Computed values

When clinopyroxene LiCrGe2O6 (space group P21/c) is calculated with HSEsol, the net magnetic moment μ is 0.30 μ_B/atom.
When EuCd2P2 (space group P-3m1) is calculated with AM05, the net magnetic moment μ is 1.40 μ_B/atom. Measurements on it find a saturation moment per atom of 1.38 μB (trigonal CaAl2Si2-type, 1.8 K, magnetometry).
When orthorhombic perovskite NaMnF3 is calculated with vdW-DF-cx (remark: in its own antiferromagnetic order), the net magnetic moment μ is 0.00 μ_B/atom.
When beta-pyrochlore CsOs2O6 is calculated with DFT-PBEsol, the net magnetic moment μ is 0.00 μ_B/atom.